First-principles data

[r2SCAN+rVV10] hexagonal NiMnS2 (No. 187): V/N = 15.2 Å3/atom
[HSE06] monoclinic Cs4Ag2VPS8 (No. 5): V/N = 32.5 Å3/atom
[r2SCAN] LaAl4Si3 (P-6m2): V/N = 19.2 Å3/atom
[r2SCAN] triclinic Zr2GeO6 (No. 2): V/N = 10.9 Å3/atom
[r2SCAN+rVV10] monoclinic Bi2CrSbS6 (No. 11): V/N = 23.4 Å3/atom
[r2SCAN+U+rVV10] rhombohedral CuTaO3 (No. 167): V/N = 11.0 Å3/atom
[HSE06] tetragonal Tl2CuF6 (No. 119): V/N = 17.4 Å3/atom
[r2SCAN] orthorhombic Pt4Si (No. 68): V/N = 15.8 Å3/atom
[r2SCAN] Ca3Fe4Sn12Sb (Ama2): V/N = 23.3 Å3/atom
[r2SCAN] tetragonal Cr5Ge (No. 123): V/N = 13.1 Å3/atom
[r2SCAN] monoclinic KTmAgO2 (No. 10): V/N = 16.0 Å3/atom
[r2SCAN] tetragonal VMoC (No. 129): V/N = 11.5 Å3/atom
[r2SCAN+U+rVV10] tetragonal FeGeF7 (No. 131): V/N = 16.0 Å3/atom
[r2SCAN] orthorhombic Cr2Si (No. 59), NSP calculation: V/N = 11.7 Å3/atom
[r2SCAN] tetragonal NaCa3Mn8Si8 (No. 123): V/N = 17.6 Å3/atom
[r2SCAN] monoclinic LiCa6Ni3O12 (No. 5): V/N = 11.4 Å3/atom
[r2SCAN] Sc3O4 (P-3m1): V/N = 12.7 Å3/atom
[r2SCAN] monoclinic YGaMoO6 (No. 14): V/N = 11.4 Å3/atom
[r2SCAN+rVV10] orthorhombic GeTaSe4 (No. 58): V/N = 26.1 Å3/atom
[r2SCAN] triclinic EuYBiAuO6 (No. 2): V/N = 14.4 Å3/atom
[r2SCAN+rVV10] orthorhombic CrRuO5 (No. 62): V/N = 12.7 Å3/atom
[r2SCAN+rVV10] triclinic TiGeNbTe4 (No. 2): V/N = 26.3 Å3/atom
[r2SCAN+rVV10] trigonal RhTiS3 (No. 143): V/N = 16.7 Å3/atom
[r2SCAN+U] monoclinic Sr2MnWO6 (No. 14): V/N = 13.0 Å3/atom; vs experiment: volume 12.92 Å³/atom (diffraction)
[r2SCAN] tetragonal Rh2MnAl (No. 123): V/N = 13.6 Å3/atom
[r2SCAN] CoBO3 (R-3c): V/N = 7.8 Å3/atom
[HSE06] NaBa3Ge5 (Fdd2): V/N = 28.8 Å3/atom
[r2SCAN] orthorhombic Li2Zn2GeO5 (No. 62), NSP calculation: V/N = 11.2 Å3/atom
[r2SCAN] LuFe12B6 (R-3m): V/N = 10.3 Å3/atom
[r2SCAN+U] orthorhombic Cu2FeAlO5 (No. 33): V/N = 9.8 Å3/atom
[r2SCAN] SrMnO2 (P63mc): V/N = 15.5 Å3/atom
[r2SCAN+rVV10] monoclinic LaHfO2(AsO4) (No. 15): V/N = 12.5 Å3/atom